With hybrid DFT (HSE06), we obtain for Ca2Ga3 in Immm a density of states N(E) averaged over approximately E_F ± 0.2 eV of 0.467 states/eV per atom.

With DFT (r2SCAN), we obtain for Pt2RuV in P4/mmm, tetragonal (at the lattice parameters of VFePt2) a density of states N(E) averaged over approximately E_F ± 0.2 eV of 0.989 states/eV per atom and an average Fermi velocity of 3.084 10⁵ m/s.

Calculations on MnPt in Pm-3m, cubic with DFT (r2SCAN) (remark: not the ground state) yield a density of states N(E) averaged over approximately E_F ± 0.2 eV of 0.443 states/eV per atom, an average Fermi velocity of 7.499 10⁵ m/s, a spin polarization near the Fermi level of -32.52 % and a largest atomic spin magnetic moment of 4.195 μB. In the lab, MnPt (P4/mmm) shows an ordered moment of 4.3 μB (powder, for Mn, 295 K, neutron diffraction).

With MS1, we obtain for YNiO3 in R-3c (on the lattice of LaNiO3) a density of states N(E) averaged over approximately E_F ± 0.2 eV of 0.119 states/eV per atom, a spin polarization near the Fermi level of 100 % and a largest atomic spin magnetic moment of 1.039 μB. When unstrained YNiO3 (monoclinic distorted perovskite, insulating state, P21/c) is measured, the ordered moment is 0.7 μB (powder, for Ni).

Calculations on CuPtSb2 in P-3m1, trigonal with DFT-PBEsol yield a density of states N(E) averaged over approximately E_F ± 0.2 eV of 0.348 states/eV per atom, an average Fermi velocity of 7.695 10⁵ m/s, an arithmetic mean of the Voigt and Reuss shear moduli of 33.85 GPa, a Young's modulus E in the Hill approximation of 92.03 GPa, an elastic tensor component C11 of 149.1 GPa and an elastic tensor component C12 of 98.75 GPa.

Calculations on α-Ti (biaxially strained by -1.2% in the (10-10) plane) with DFT (r2SCAN) yield a density of states N(E) averaged over approximately E_F ± 0.2 eV of 0.939 states/eV per atom, an average Fermi velocity of 3.126 10⁵ m/s, a strain energy per atom of 3.263 meV atom⁻¹ and an average in-plane stress (σ_xx + σ_yy)/2 (tensile > 0) of -2.491 GPa.

Calculations on Rh2Lu2Sb in Immm, orthorhombic with DFT-PBEsol yield a density of states N(E) averaged over approximately E_F ± 0.2 eV of 0.430 states/eV per atom, an arithmetic mean of the Voigt and Reuss shear moduli of 39.65 GPa, a Young's modulus E in the Hill approximation of 107.9 GPa, an intraband plasma frequency ω_p (isotropic average) of 3.859 eV, a directionally averaged resistivity–mean free path product of 18.33 10⁻¹⁶ Ω m² and a Poisson's ratio ν_H in the Hill approximation of 0.360.

Calculations on TaV4W in F-43m with r²SCAN+SOC yield a density of states N(E) averaged over approximately E_F ± 0.2 eV of 0.349 states/eV per atom.